Simulation summary

Formula; Symmetry; System; observed; Method; Remark; Result
In2Al2PAs3; No. 115; Sn(P), 1-in-4 replacement; -; r²SCAN; -; "unit-cell edge length a 4.132 Å; unit-cell parameter c 11.90 Å; average of the 4 shortest interatomic distances from the doping site 2.742 Å; relative change in volume per atom 2.027 %"
V3MnIr4; No. 65; Ru(Ir) (site 2 of 2), 1-in-16 replacement; -; PBEsol; -; "unit-cell edge length a 7.179 Å; unit-cell parameter b 7.682 Å; unit-cell parameter c 3.842 Å; average of the 12 shortest interatomic distances from the doping site 2.660 Å; relative change in volume per atom -0.114 %"
SrPbTi2O6; No. 12; -; -; r²SCAN; -; "unit-cell edge length a 17.26 Å; unit-cell parameter b 3.778 Å; unit-cell parameter c 12.27 Å"
Rb2MnI6; No. 225; -; -; r²SCAN; -; unit-cell edge length a 11.35 Å
orthorhombic AgCNS; -; -; a = 7.043, b = 11.219, c = 4.083 Å (diffraction, on the paper's own axes); PBEsol; -; "unit-cell edge length a 6.887 Å; unit-cell parameter b 11.23 Å; unit-cell parameter c 4.090 Å"
Y8RuCu2; -; (110)-cut slab, ≈10-Å-thick layer, indices in the ordered crystal's lattice basis; -; PBEsol; -; "unit-cell edge length a 6.615 Å; unit-cell parameter b 8.868 Å; average nearest-neighbour interatomic distance 2.735 Å; out-of-plane distance between the outermost atoms 8.977 Å"
gallium(III) arsenide; -; Re(Ga), 1-in-16 replacement; -; r²SCAN; -; "unit-cell edge length a 5.669 Å; average of the 4 shortest interatomic distances from the doping site 2.396 Å; relative change in volume per atom -0.035 %"
WTi2VO8; No. 65; P(O) (next to 2 Ti and 1 V), 1-in-16 replacement; -; r²SCAN; not the ground state; "unit-cell edge length a 6.785 Å; unit-cell parameter b 6.569 Å; unit-cell parameter c 6.058 Å; average of the 3 shortest interatomic distances from the doping site 2.269 Å; relative change in volume per atom 5.533 %"
Sr2AgZn; No. 123; -; -; r²SCAN; -; "unit-cell edge length a 3.904 Å; unit-cell parameter c 7.715 Å; D_calc 4.922 g/cc; average nearest-neighbour interatomic distance 3.360 Å; separation of the closest pair of atoms 3.352 Å"
manganese ditelluride; No. 63; -; -; rVV10; -; "unit-cell edge length a 3.905 Å; unit-cell parameter b 6.555 Å; unit-cell parameter c 12.50 Å"
Co5Cu2; No. 156; Pt(Co) (site 10 of 10), 10% Pt-doped; -; PBEsol; -; "unit-cell edge length a 2.514 Å; unit-cell parameter c 28.45 Å; average of the 12 shortest interatomic distances from the doping site 2.608 Å; relative change in volume per atom 4.468 %"
TaNb5C6; No. 164; P(C) (site 3 of 3), 1-in-24 replacement; -; r²SCAN; -; "unit-cell edge length a 3.187 Å; unit-cell parameter c 15.62 Å; average of the 6 shortest interatomic distances from the doping site 2.441 Å; relative change in volume per atom 1.920 %"
LaIrSbO6; No. 149; F(O), 1-in-18 replacement; -; r²SCAN; -; "unit-cell edge length a 5.304 Å; unit-cell parameter c 5.170 Å; average of the 2 shortest interatomic distances from the doping site 2.154 Å; relative change in volume per atom 0.558 %"
alpha-molybdenum diboride; No. 191; Ta(Mo), 1-in-8 replacement; -; r²SCAN; -; "unit-cell edge length a 3.027 Å; unit-cell parameter c 3.331 Å; average of the 12 shortest interatomic distances from the doping site 2.419 Å; relative change in volume per atom 0.627 %"
W3VS7Se; No. 156; Sb(Se), 1-in-4 replacement; -; r2SCAN+D3(BJ); -; "unit-cell edge length a 3.185 Å; unit-cell parameter c 24.89 Å; average of the 3 shortest interatomic distances from the doping site 2.783 Å; relative change in volume per atom 0.617 %"
rhombohedral bismuth(III) selenide; No. 166; Pt(Bi), 1-in-14 replacement; -; r2SCAN+rVV10; -; "unit-cell edge length a 4.122 Å; unit-cell parameter c 29.00 Å; average of the 6 shortest interatomic distances from the doping site 2.592 Å; relative change in volume per atom -2.023 %"
Sc4BiTe3; No. 139; In(Bi), 1-in-4 replacement; -; r²SCAN; -; "unit-cell edge length a 5.909 Å; unit-cell parameter c 11.83 Å; average of the 6 shortest interatomic distances from the doping site 2.865 Å; relative change in volume per atom -0.300 %"
ZrCoPt2; I4/mmm; -; -; r²SCAN; -; "unit-cell edge length a 3.949 Å; unit-cell parameter c 7.977 Å"
GdMnSi; No. 129; -; a = 4.018 Å (powder diffraction); PBEsol; -; "unit-cell edge length a 3.902 Å; unit-cell parameter c 7.066 Å"
C15 NbCo2; Fd-3m; -; a = 6.758 Å (C15 Cu2Mg type); r²SCAN; -; unit-cell edge length a 6.672 Å
V5Si; No. 65; -; -; r²SCAN; -; "unit-cell edge length a 4.079 Å; unit-cell parameter b 12.29 Å; unit-cell parameter c 3.125 Å; D_calc 5.995 g/cc; average nearest-neighbour interatomic distance 2.539 Å; average bond length from V to its 8 closest atoms 2.571 Å"
PdAuO2; No. 194; Ga(Au), 1-in-8 replacement; -; r²SCAN; -; "unit-cell edge length a 3.249 Å; unit-cell parameter c 11.90 Å; average of the 2 shortest interatomic distances from the doping site 1.800 Å; relative change in volume per atom 0.399 %"
MgVO3; No. 63; Au(Mg), 1-in-6 replacement; -; HSE06; -; "unit-cell edge length a 5.311 Å; unit-cell parameter b 10.19 Å; unit-cell parameter c 5.198 Å; average of the 5 shortest interatomic distances from the doping site 2.527 Å; relative change in volume per atom 1.761 %"
Zr2Sc4CoBi2; Amm2; -; -; r²SCAN; -; "unit-cell edge length a 3.797 Å; unit-cell parameter b 13.69 Å; unit-cell parameter c 7.692 Å; D_calc 6.971 g/cc; average nearest-neighbour interatomic distance 2.825 Å; average bond length from Sc to its 2 closest atoms 2.699 Å"